Within PBE, substitutional zinc on the gallium site (site 2 of 4) in trigonal B2 Ga4 P5 Sb1 (space group P3m1) (on 1 of 16 sublattice sites) is found to have an a-axis length of 3.728 angstrom, a c-axis length of 18.79 angstrom, a mean distance between the dopant and its 4 nearest neighbours of 2.307 angstrom and a relative variation of the volume per atom of -0.205 %.
monoclinic Ge1 Pd1 Pt1 (space group Cm) was studied in PBEsol, where its a-axis length equals 6.654 angstrom, its b equals 11.44 angstrom and its c-axis length equals 3.537 angstrom.
tetragonal lead(II) titanate was studied in PBE, where its a-axis length equals 3.842 angstrom and its c-axis length equals 4.761 angstrom. In the lab, PbTiO3 (P4mm) shows a = 3.897 Å (tetragonal perovskite, ceramic, X-ray diffraction).
Within PBE, hexagonal Ag1 Au1 (space group P-6m2) is found to have an a-axis length of 2.913 angstrom, a c-axis length of 4.857 angstrom, a mass per unit volume of 14.18 g/cm3, a mean nearest-neighbour distance of 2.913 angstrom and a minimum atomic pair distance r_min of 2.913 angstrom.
Within PBEsol, monoclinic As1 Ga2 In2 P3 (space group Pm) is found to have an a-axis length of 4.017 angstrom, a b of 8.073 angstrom, a c-axis length of 5.738 angstrom, a mass per unit volume of 4.791 g/cm3, a mean nearest-neighbour distance of 2.427 angstrom and an average nearest-neighbor distance around As (CN = 4) of 2.529 angstrom.
monoclinic B2 Mg1 S6 Sr2 (space group C2/m) was studied in PBEsol, where its a-axis length equals 10.97 angstrom, its b equals 6.310 angstrom, its c-axis length equals 7.375 angstrom, its mass per unit volume equals 3.047 g/cm3, its mean nearest-neighbour distance equals 2.092 angstrom and its β (conventional cell) equals 118.0 deg.
monoclinic N8 Si3 Sn3 (space group Pm) was studied in r²SCAN, where its a-axis length equals 8.207 angstrom, its b equals 3.142 angstrom and its c-axis length equals 8.231 angstrom.
Within PBE, substitutional molybdenum on the manganese site in B2 VMn (25% Mo doping) is found to have an a-axis length of 2.934 angstrom and a mean distance between the dopant and its 8 nearest neighbours of 2.541 angstrom.
orthorhombic Co3 Ni1 Si8 (space group Pmmm) was studied in PBE, where its a-axis length equals 3.807 angstrom, its b equals 5.377 angstrom and its c-axis length equals 7.565 angstrom.
Within PBE, substitutional silicon on the gallium site (site 3 of 3) in monoclinic Al1 As2 Ga3 P2 (space group Pm) (16.7% Si-doped, at a (001) biaxial strain of +1.6% (ordered structure's axes)) is found to have an a-axis length of 5.703 angstrom, a b of 4.040 angstrom, a c-axis length of 7.817 angstrom, a mean distance between the dopant and its 4 nearest neighbours of 2.350 angstrom and a relative variation of the volume per atom of -1.044 %.
L10 PdHg was studied in r²SCAN, where its a-axis length equals 3.056 angstrom and its c-axis length equals 3.782 angstrom. Measurements on PdHg (P4/mmm) find a = 3.026, c = 3.702 Å (X-ray diffraction).
Substitutional silver on the mercury site in triclinic Cd2 Hg1 Se4 Zn1 (space group P1) (on 1 of 4 sublattice sites) was studied in PBE, where its a-axis length equals 4.267 angstrom, its b equals 7.453 angstrom, its c-axis length equals 7.470 angstrom, its mean distance between the dopant and its 4 nearest neighbours equals 2.653 angstrom and its relative variation of the volume per atom equals -0.884 %.
Within rev-vdW-DF2, rhombohedral Sb2 Se2 Sn1 Te2 (space group R3m) is found to have an a-axis length of 4.228 angstrom and a c-axis length of 40.69 angstrom.
Within PBE, Sn substituting for Zn (site 6 of 7) in Ag3Zn7 (space group P3m1) (14.3% Sn) is found to have an a-axis length of 3.020 angstrom, a c-axis length of 22.10 angstrom, a mean distance between the dopant and its 12 nearest neighbours of 3.066 angstrom and a relative variation of the volume per atom of 10.00 %.
Substitutional zinc on the gold site in cubic Ag1 Au1 Cd2 (space group Fm-3m) (12.5% Zn doping) was studied in LDA, where its a-axis length equals 6.532 angstrom, its mean distance between the dopant and its 8 nearest neighbours equals 2.811 angstrom and its relative variation of the volume per atom equals -0.352 %.
Within PBEsol, orthorhombic Ge1 Ni4 Si1 (space group Pmn2_1) is found to have an a-axis length of 3.732 angstrom, a b of 5.006 angstrom, a c-axis length of 7.093 angstrom, a mass per unit volume of 8.407 g/cm3, a mean nearest-neighbour distance of 2.323 angstrom and a minimum atomic pair distance r_min of 2.298 angstrom.